Computed values

- Cr3VP6O24 (space group P1): r2SCAN+U V/N 12 Å^3/atom
- AuLaSrTe3 (space group Pnma): r2SCAN+rVV10 V/N 31 Å^3/atom
- Cr3Al (space group Pm-3n): r2SCAN meta-GGA V/N 15 Å^3/atom
- Mn5CuSe8 (space group F-43m): r2SCAN meta-GGA V/N 21 Å^3/atom
- Sc6MnSb2 (space group P-62m): r2SCAN meta-GGA V/N 23 Å^3/atom
- DyTb2Tl3Se6 (space group C2/m): r2SCAN+rVV10 V/N 29 Å^3/atom
- Ga3Ir4MgY2 (space group P-4m2): r2SCAN meta-GGA V/N 18 Å^3/atom
- BiCa2As2 (space group P4/mbm): r2SCAN+rVV10 V/N 25 Å^3/atom
- VPu3Na3S8 (space group R-3m): r2SCAN meta-GGA V/N 24 Å^3/atom
- Be2Tl3NaF8 (space group P-3m1): r2SCAN meta-GGA V/N 15 Å^3/atom
- Ca3(PO4)2 (space group Amm2): r2SCAN meta-GGA V/N 13 Å^3/atom [measured: Ca3(PO4)2 (R-3m): volume = 11.42 Å³/atom (diffraction)]
- CuNiV2 (space group P4/mmm): r2SCAN meta-GGA V/N 12 Å^3/atom
- Zn2CoZr (space group Cmcm): r2SCAN meta-GGA V/N 15 Å^3/atom
- cubic perovskite NpBaO3: r2SCAN meta-GGA V/N 17 Å^3/atom
- AlMn5W2B2 (space group P4/mbm): r2SCAN meta-GGA V/N 11 Å^3/atom
- Mg2ScBa (space group P4/mmm): r2SCAN meta-GGA V/N 31 Å^3/atom
- Y3LaAs4 (space group Cmmm): r2SCAN+rVV10 V/N 26 Å^3/atom
- Ca6Sr5Ba (space group C2/m): r2SCAN meta-GGA V/N 51 Å^3/atom
- Cs3NbF7 (space group Cm): r2SCAN meta-GGA V/N 22 Å^3/atom
- GaMnPd2 (space group I4/mmm): r2SCAN meta-GGA V/N 15 Å^3/atom
- CaAsP2 (space group P-1): r2SCAN meta-GGA V/N 21 Å^3/atom
- CrInBa2Te5 (space group Cmc21): r2SCAN+rVV10 V/N 34 Å^3/atom
- Nb5VSb2 (space group P-4m2): r2SCAN meta-GGA V/N 18 Å^3/atom
- Rh2Sc6O (space group P21/c): r2SCAN meta-GGA V/N 18 Å^3/atom
- Sn2Ba5 (space group Ibam): r2SCAN meta-GGA V/N 44 Å^3/atom
- C15H18INO (space group P-1): r2SCAN+rVV10 V/N 9 Å^3/atom
- Pt3Nb (space group P21/m): r2SCAN meta-GGA V/N 16 Å^3/atom [measured: volume = 15.35 Å³/atom (diffraction)]
- Ti3Te (space group Pm-3n): r2SCAN meta-GGA V/N 17 Å^3/atom
- Cu2Ba3O6 (space group I4/mmm): r2SCAN meta-GGA V/N 15 Å^3/atom
- BiAu2Sr2Sb (space group P-6m2): r2SCAN+rVV10 V/N 29 Å^3/atom
- Zr3C2As (space group P63/mmc): r2SCAN meta-GGA V/N 15 Å^3/atom
- CuMgP (space group P63mc): r2SCAN meta-GGA V/N 15 Å^3/atom